When CdHg2STe2 in No. 8 is calculated with HISS+SOC, the calculated direct gap Eg,dir is 0.496 eV.
When CuSe2Y in No. 62 is calculated with TPSSh, the calculated direct gap Eg,dir is 2.062 eV.
We ran DD-RSH-CAM on Sr2CdPSb in Cmc21 (on the lattice of Sr2CdAsSb) and found that its calculated direct gap Eg,dir is 1.014 eV.
We ran DFT-HSE06 on CsLaTe2 in P63/mmc and found that its calculated direct gap Eg,dir is 2.801 eV.
When beta-Li3N in No. 194 is calculated with DFT-PBEsol, the calculated direct gap Eg,dir is 2.130 eV.
When Cd6S4SeTe in No. 8 is calculated with DFT-HSE06, the calculated direct gap Eg,dir is 1.870 eV.
We ran DFT-r2SCAN on AlNaS2 in No. 119 and found that its calculated direct gap Eg,dir is 3.600 eV.
We ran GW (G₀W₀@r2SCAN) on AuCa2P in No. 160 and found that its calculated direct gap Eg,dir is 1.272 eV.
We ran PBE0 on GaAl6BN8 in F-43m (at 3 GPa) and found that its calculated direct gap Eg,dir is 5.218 eV.
When MgCd2O3 in Cc is calculated with optB86b-vdW, the calculated direct gap Eg,dir is 0.652 eV.
We ran DFT-HSE06 on AsBiMg2Na2 in No. 99 and found that its calculated direct gap Eg,dir is 0.887 eV and its harmonic average of the effective mass of holes over crystal directions is 0.380 mₑ.
We ran HSE12s on CdHg4Zn3S8 in P3m1 and found that its calculated direct gap Eg,dir is 1.110 eV.
We ran HSEsol on Ca2MgS3 in No. 9 (same cell size and shape as Ca2MgSe3) and found that its calculated direct gap Eg,dir is 3.882 eV.
When delafossite CuAlO2 in R-3m (-1% biaxial strain in the (11-20) plane) is calculated with DD-RSH-CAM, the calculated direct gap Eg,dir is 5.129 eV.
When ordered CuIn0.5Ga0.5Te2 in No. 121 (ε_biax = +0.5% in the (001) plane) is calculated with r2SCAN0, the calculated direct gap Eg,dir is 1.556 eV. Experimentally, CuIn0.5Ga0.5Te2 (alloy, I-42d) has a band gap of 1.27 eV (film, optical absorption).
When CsK2Br3 in P-3m1 is calculated with DD-r2SCANH, the calculated direct gap Eg,dir is 7.464 eV.
We ran HSE06+D3 on AgCaISe in No. 166 (same cell size and shape as CaAgTeI) and found that its calculated direct gap Eg,dir is 2.364 eV.
When Sr5MgO6 in C2/m (+3% biaxial strain in the (100) plane, other dimensions held) is calculated with DFT-r2SCAN, the calculated direct gap Eg,dir is 3.811 eV.
We ran AM05 on chalcostibite CuS2Sb in No. 62 and found that its calculated direct gap Eg,dir is 0.769 eV. In experiments on CuS2Sb (Pnma), the smallest direct gap is 1.6 eV (300 K, optical absorption).
When Zr3SnO8 in P-43m is calculated with DFT-HSE06, the calculated direct gap Eg,dir is 5.843 eV.
We ran DFT-PBEsol on RbSbSr in No. 129 (same cell size and shape as RbSrAs) and found that its calculated direct gap Eg,dir is 1.512 eV.
When Al2GaSb3 in No. 20 is calculated with DFT-PBEsol, the calculated direct gap Eg,dir is 0.892 eV.
We ran DFT-HSE06 on ordered ZnS0.2Te0.8 in No. 44 and found that its calculated direct gap Eg,dir is 1.958 eV and its harmonic average of the effective mass of holes over crystal directions is 0.373 mₑ.
We ran r2SCAN+D3(BJ)-ATM on MgSe3Zn2 in No. 44 and found that its calculated direct gap Eg,dir is 2.345 eV.